Simulation summary

Calculations on T′-Nd₂CuO₄ with LDA (remark: 4f moments left out) yield a Cu spin magnetic moment ms of 0.00 Bohr magnetons. Measurements on it find an ordered moment of 0.46 μB (for Cu, neutron scattering). With revTPSS, we obtain for monoclinic Ba2 Cu1 O6 Te1 (space group C2/m) a Cu spin magnetic moment ms of 0.58 Bohr magnetons. Calculations on orthorhombic Ca2 Cu1 O3 (space group Immm) with BEEF-vdW yield a Cu spin magnetic moment ms of 0.30 Bohr magnetons. In experiments on it, the ordered moment is 0.09 μB (quasi one-dimensional corner-sharing Cu-O chain structure, single crystal, for Cu, zero-field muon spin relaxation). Calculations on monoclinic B2 Ba1 Cu1 O5 (space group C2) with r2SCAN yield a Cu spin magnetic moment ms of 0.67 Bohr magnetons. Calculations on monoclinic Cu1 Hg1 O6 Se2 (space group P2₁/c) with SCAN yield a Cu spin magnetic moment ms of 0.70 Bohr magnetons. With r²SCAN+D3, we obtain for monoclinic Cd1 Cu1 O6 Se2 (space group P2₁/c) a Cu spin magnetic moment ms of 0.68 Bohr magnetons. With revTPSS, we obtain for Rb2CuCl4 (space group Cmce) a Cu spin magnetic moment ms of 0.56 Bohr magnetons. With r2SCAN, we obtain for CuV2S4 (space group Fd-3m) a Cu spin magnetic moment ms of 0.12 Bohr magnetons and a V spin magnetic moment ms of 1.47 Bohr magnetons. Calculations on orthorhombic LiCuVO₄ with r²SCAN+rVV10 yield a Cu spin magnetic moment ms of 0.67 Bohr magnetons. Experimentally, it has an ordered moment of 0.31 μB (orthorhombically distorted inverse spinel, single crystal, for Cu, elastic neutron diffraction). Calculations on monoclinic Ca1 Cu1 O7 P2 (space group P2₁/c) with LDA yield a Cu spin magnetic moment ms of 0.61 Bohr magnetons. Calculations on monoclinic CuF₂ with revTPSS yield a Cu spin magnetic moment ms of 0.68 Bohr magnetons. In experiments on CuF2 (P21/c), the ordered moment is 0.75 μB (monoclinic distorted rutile, for Cu, neutron powder diffraction). With r²SCAN+D3, we obtain for orthorhombic CuGeO₃ a Cu spin magnetic moment ms of 0.69 Bohr magnetons.